Q: What does rSCAN give for L12 MnNi$_3$ (Pm$\bar{3}$m) (+1.6% biaxial strain in (001), no Poisson relaxation)?
A: The density of states within about 0.2 eV of the Fermi energy is 0.518 states/eV per atom, the average v$_F$ is 4.510 10⁵ m/s, the spin polarisation in the vicinity of the Fermi level is -33.06 % and the largest local spin magnetic moment μ$_{spin}$ is 3.661 μ_B.
In the lab, unstrained MnNi3 (Pm-3m) shows an ordered moment of 3.5 μB (for Mn, roughly).

Q: What does PBEsol give for WP2 (C2/m) (+1.5% uniaxial strain along [100])?
A: The density of states within about 0.2 eV of the Fermi energy is 0.289 states/eV per atom, the strain energy is 4.022 meV atom⁻¹ and the uniaxial stress (+ tensile, − compressive) is 5.786 GPa.

Task: estimate the LDA result for Rh$_3$Zn$_2$Sb (P$\bar{3}$m1) (uniaxial strain ∥ [11$\bar{2}$0]: +3%, transverse dimensions constant).
Answer: density of states within about 0.2 eV of the Fermi energy 0.587 states/eV per atom

Q: What does HSE06 give for W2Co3Cu (R-3m) (remark: doubtful: the cells may be in different spin or electronic states, so their differences needn't come from the stated change)?
A: The density of states within about 0.2 eV of the Fermi energy is 0.371 states/eV per atom.

Task: estimate the LDA result for RhTi3 (Pm-3m).
Answer: density of states within about 0.2 eV of the Fermi energy 1.794 states/eV per atom and average v$_F$ 2.667 10⁵ m/s

Q: What does HSE06 give for Ta4Mo (R-3m)?
A: The density of states within about 0.2 eV of the Fermi energy is 0.835 states/eV per atom.

Task: estimate the LDA result for Co$_2$Fe$_3$ (C2/m) (biaxially strained by +1.2% in the (001) plane).
Answer: density of states within about 0.2 eV of the Fermi energy 0.756 states/eV per atom, spin polarisation in the vicinity of the Fermi level -59.68 % and largest local spin magnetic moment μ$_{spin}$ 2.703 μ_B

Q: What does vdW-DF-cx give for Mg6CuGa (I4/mmm)?
A: The density of states within about 0.2 eV of the Fermi energy is 0.341 states/eV per atom.

Q: What does PBEsol give for Sc3S2 (R-3m) (+1.2% uniaxial strain along [0001])?
A: The density of states within about 0.2 eV of the Fermi energy is 0.956 states/eV per atom, the Drude ħω_p (rms average over x, y and z) is 2.366 eV, the bare in-plane plasma frequency ω$_p$,ab is 2.152 eV, the ω$_p$ ∥ c is 2.745 eV, the ρ × λ (directional average) is 20.07 10⁻¹⁶ Ω m² and the product of resistivity and electron mean free path in the ab plane is 22.39 10⁻¹⁶ Ω m².

Task: estimate the r²SCAN result for PbCu$_2$O$_3$ (Cmmm) (lattice fixed to that of BaCu$_2$O$_3$).
Answer: density of states within about 0.2 eV of the Fermi energy 0.324 states/eV per atom

Q: What does mBEEF give for NiAuBi$_3$ (P2$_1$/m) (+2.25% [010]/[001] shear strain)?
A: The density of states within about 0.2 eV of the Fermi energy is 0.435 states/eV per atom.

Task: estimate the LDA result for Ni3In2Se2 (R-3m) (at 16 GPa).
Answer: density of states within about 0.2 eV of the Fermi energy 0.462 states/eV per atom

Q: What does WC give for Ga$_2$NP (R3m) (uniaxial strain ∥ [1$\bar{1}$00]: +2%)?
A: The density of states within about 0.2 eV of the Fermi energy is 0.073 states/eV per atom.

Q: What does LDA give for Sc5SbP4 (Immm) (on the lattice of Y5SbP4)?
A: The density of states within about 0.2 eV of the Fermi energy is 0.167 states/eV per atom.

Q: What does r²SCAN give for ZrNb$_3$C$_4$ (Pmmm)?
A: The density of states within about 0.2 eV of the Fermi energy is 0.345 states/eV per atom.

Q: What does r²SCAN-L give for Ti6SiAs (Pm-3)?
A: The density of states within about 0.2 eV of the Fermi energy is 1.488 states/eV per atom.